Simulation summary

With SevenNet-0 (machine-learned potential), we obtain for Nb4CN3 [No. 47] a bulk modulus of 295 GPa.

Calculations on Ti3SSe5 [No. 156] with optB88-vdW yield a bulk modulus of 37 GPa.

With DFT (PBEsol), we obtain for CSiO4 [No. 4] a bulk modulus of 59 GPa.

Calculations on ordered Cd0.5Hg0.5S [No. 115] with RPBE yield a bulk modulus of 47 GPa.

Calculations on B2 ScPt [No. 221] with PET-OMAD-S (machine-learned potential) yield a bulk modulus of 137 GPa.

With SevenNet-l3i5 (machine-learned potential), we obtain for WMoFeB2 [Cmmm] a bulk modulus of 332 GPa.

Calculations on CoAg2 intermetallic [No. 164] with EAM (force field) (remark: not the ground state) yield a bulk modulus of 132 GPa.

With PBE+D3(BJ), we obtain for Al3PAs2 [P3m1] a bulk modulus of 78 GPa.

With GFN1-xTB (tight binding), we obtain for ordered Sn0.1Ge0.9 [No. 160] a bulk modulus of 67 GPa.

With MACE-MPA-0 (machine-learned potential), we obtain for GaAlO3 (gallium aluminum oxide) [No. 155] (on the lattice of InAlO3) a bulk modulus of 106 GPa.

With r2SCAN meta-GGA, we obtain for BaS2 [C2/c] a bulk modulus of 38 GPa.

Calculations on InBNP [No. 156] with r²SCAN+D3(BJ)-ATM yield a bulk modulus of 140 GPa.

With DFT (PBEsol), we obtain for cubic lead titanate [No. 221] a bulk modulus of 193 GPa. When PbTiO3 (tetragonal perovskite, P4mm) is measured, the bulk modulus is 82.4 GPa (Birch-Murnaghan fit, K0' assumed 4.0, X-ray diffraction compression).

With optB88-vdW, we obtain for ordered Si0.5Sn0.5 [No. 166] a bulk modulus of 46 GPa.

With DFT (PBE), we obtain for Pb2TiZrO6 [P4/mmm] a bulk modulus of 164 GPa. Experiment gives PbZr0.5Ti0.5O3 (alloy) a bulk modulus of 76 GPa (ceramic, sample possibly porous).

Calculations on wurtzite indium phosphide with Vashishta (force field) yield a bulk modulus of 68 GPa. In the lab, InP (F-43m) shows a bulk modulus of 71 GPa (from measured elastic constants).

Calculations on Cu6SnPb intermetallic [No. 25] with PET-MAD-S 1.6 (machine-learned potential) yield a bulk modulus of 97 GPa.

Calculations on cesium hexachlororhenate [No. 225] with r2SCAN meta-GGA yield a bulk modulus of 13 GPa.

Calculations on Pd4Ga3Si [R3] with PET-MAD-S 1.6 (machine-learned potential) yield a bulk modulus of 139 GPa.

With PET-OMat-S (machine-learned potential), we obtain for cubic CsHgCl3 [No. 221] a bulk modulus of 27 GPa.

Calculations on Al6N5As [No. 156] with SevenNet-0 (machine-learned potential) (remark: doubtful: it relaxed to a cell whose proportions differ from the given one's by over 8%) yield a bulk modulus of 154 GPa.

With SevenNet-l3i5 (machine-learned potential), we obtain for Sr3HfSnO7 (strontium hafnium tin oxide) [No. 107] a bulk modulus of 129 GPa.

Calculations on Mg2CdSn2S5 (magnesium cadmium tin sulfide) [No. 139] with PET-OMat-S (machine-learned potential) yield a bulk modulus of 54 GPa.

With DFT (PBEsol), we obtain for zinc blende gallium nitride [No. 216] a bulk modulus of 188 GPa. Experiment gives GaN (wurtzite, P63mc) a bulk modulus of 195 GPa.

Calculations on Mg2Zn3O5 [Imm2] with MACE-MPA-0+D3(BJ) (machine-learned potential) yield a bulk modulus of 134 GPa.

With MACE-MPA-0 (machine-learned potential), we obtain for AuGa3 intermetallic [No. 38] a bulk modulus of 49 GPa.

Calculations on CdI2-type MgBr2 [P-3m1] with PBE+rVV10L yield a bulk modulus of 17 GPa.

Calculations on TaInB4 [Pmmm] with MACE-MPA-0 (machine-learned potential) yield a bulk modulus of 204 GPa.

Calculations on La2PbZrO6 (lanthanum lead zirconium oxide) [No. 148] with DFT (PBEsol) yield a bulk modulus of 95 GPa.

Calculations on KNa2AsO4 [No. 121] (on the lattice of KAg2AsO4) with SevenNet-l3i5 (machine-learned potential) yield a bulk modulus of 34 GPa.

With PET-OMat-S (machine-learned potential), we obtain for Li4AuInPb2 intermetallic [No. 166] a bulk modulus of 39 GPa.

With MACE-MPA-0+D3(BJ) (machine-learned potential), we obtain for tin [No. 139] a bulk modulus of 40 GPa. Experiment gives Sn (I41/amd) a bulk modulus of 54.2 GPa.